Calculated properties

We ran r²SCAN on SnGeSb₄Se₈ (Cm, No. 8) ((010) in-plane biaxial strain of +1.5%) and found that its volume per atom is 30.2 Å³/atom.
When InAl₇N₄P₄ (Cm, No. 8) ((010) in-plane biaxial strain of +1%) is calculated with PBE, the strain energy is 2.251 meV per atom and the mean biaxial stress (tension positive) is 2.368 GPa.
When PbSiC2 (P3m1) is calculated with PBE, the volume per atom is 14.3 Å³/atom.
When TiHfSbP (P3m1, No. 156) (P3m1 ordering, 25% unlike pairs) is calculated with PBE, the E_form is -0.95 eV per atom.
When WReS₂Se₂ (P6̄m2, No. 187) (under uniaxial strain of +2% in the [11̄00] direction, other dimensions fixed) is calculated with LDA, the computed band gap is 0.00 eV.
When zinc-blende GaSb (under uniaxial strain of -3% in the [111] direction) is calculated with rev-vdW-DF2, the strain energy is 7.124 meV per atom and the σ (uniaxial, tension positive) is -2.401 GPa.
We ran PBEsol on NbTaP₂ (Pmm2, No. 25) (+5.4% shear deformation between [001] and [010]) and found that its N(E) within ~0.2 eV of E_F is 0.192 states/eV per atom, its strain energy is 29.31 meV per atom and its τ is 11.10 GPa.
We ran PBEsol on In₃Li (Pm3̄m, No. 221) (constrained to the YIn₃ lattice) (remark: doubtful) and found that its N(E) within ~0.2 eV of E_F is 0.483 states/eV per atom and its Fermi velocity averaged over the Fermi surface is 10.10 10⁵ m/s.
We ran PET-MAD-S 1.6 (machine-learned potential) on TiZrBa₂O₆ (P4/mmm, No. 123) ((110) in-plane biaxial strain of -1%) and found that its strain energy is 3.040 meV per atom and its mean biaxial stress (tension positive) is -3.609 GPa.
We ran PBE on TiNbHf₂O₈ (P4̄2m, No. 111) (under uniaxial strain of +1.6% in the [001] direction, other dimensions fixed) and found that its maximum spin magnetic moment on a single atom is 0.739 μB, its strain energy is 3.454 meV per atom and its σ (uniaxial, tension positive) is 6.919 GPa.
When ScInN2 (C2/m) (+1.5% shear strain between [001] and [010]) is calculated with PBE, the computed minimum direct band gap is 1.493 eV.
When TiSrO₃ (P6₃/mmc, No. 194) ((0001) in-plane biaxial strain of +3.6%) is calculated with PET-OMAD-S (machine-learned potential), the volume per atom is 12.8 Å³/atom. In the lab, unstrained TiSrO3 (Pm-3m) shows a volume of 11.85 Å³/atom (diffraction).